Calculated properties

1. cubic Laves phase LuAl2 (space group Fd-3m): rev-vdW-DF2 cell volume per atom 19 A^3/atom
2. B2 HfRu: optB86b-vdW length of lattice vector a 3.222 Å [measured: a = 3.225 Å (diffraction)]
3. HgCdSBr (space group Cmmm): PBEsol length of lattice vector a 9.566 Å, unit cell dimension b 16.546 Å, c-axis lattice parameter 5.387 Å
4. hcp Ho (space group P6₃/mmc): r2SCAN+D3 (remark: 4f moments left out) local spin moment on Ho 0.34 μ_B [measured: ordered moment 10 μB (hcp, for Ho, neutron diffraction)]
5. Mg₂Cu (space group Fddd): r2SCANh formation energy -0.1 eV per atom [measured: formation enthalpy -29.5 kJ/mol (orthorhombic, 298 K)]
6. Li2GeO3 (space group Cmc21), on the r2SCAN+rVV10 structure: r2SCAN (remark: of the electrons alone, at long wavelengths) optical index n 1.69, birefringence 0.0354 [measured: refractive index 1.73 (orthorhombic, at 589 nm, single value)]
7. BaTiSi3O9 (space group P-6c2): MS2 aggregate shear modulus 60.7 GPa, polycrystalline Young's modulus E 155 GPa, Poisson's ratio of a randomly oriented polycrystal 0.280, elastic modulus C11 192 GPa, elastic modulus C12 66.9 GPa, elastic modulus C13 82.1 GPa
8. ScCu₂ (space group I4/mmm): r2SCAN c-axis lattice parameter 8.326 Å